First-principles data

Sr4V2O4(Se2O5)(SeO3)4 (Fdd2)
functional: revTPSS
calculated E_gap: 2.84 eV
measured: band gap = 2.66 eV (powder, UV-vis diffuse reflectance)

vacancy-ordered double perovskite Cs2TeBr6 (Fm-3m)
functional: r2SCAN0
calculated E_gap: 3.45 eV
measured: optical gap = 2.68 eV (powder, UV-visible absorption)

ZrTe3O8 (Ia-3, No. 206)
functional: r2SCANh
calculated E_gap: 5.05 eV

pyrochlore Y2Ti2O7
functional: HSE06+D3
calculated E_gap: 4.61 eV

Cs2SnP2Se6 (P21/c), on the r2SCAN+rVV10 structure
functional: PBEsol-1/2
calculated E_gap: 2.48 eV
measured: band gap = 2.06 eV (monoclinic)

Ce6Si4S17 (P-1)
functional: PBE+D3
calculated E_gap: 0.12 eV
measured: band gap = 2.56 eV (triclinic)

CsCeCdSe3 (cesium cerium cadmium selenide) (Cmcm, No. 63)
functional: HSEsol
calculated E_gap: 3.05 eV
measured: band gap = 2.4 eV (orthorhombic)

γ-Sn3N4, at the r2SCAN geometry
functional: PBE0
calculated E_gap: 2.29 eV
measured: band gap = 1.55 eV (γ, spinel)

scheelite LiYF4
functional: r2SCAN0
calculated E_gap: 11.67 eV
measured: band gap = 10.48 eV

orpiment (As2S3), at the r2SCAN+rVV10 geometry
functional: HSE06
remark: it relaxed far from the starting structure
calculated E_gap: 2.72 eV
measured: band gap = 2.5 eV (monoclinic)

perovskite LaRhO3, at the r2SCAN geometry
functional: HISS
calculated E_gap: 3.12 eV
measured: band gap = 1.35 eV

Cs3Bi2Br9 (cesium bismuth bromide) (P-3m1, No. 164), at the r2SCAN+rVV10 geometry
functional: QSGW with the vertex
calculated E_gap: 4.36 eV
measured: band gap = 2.56 eV (undoped)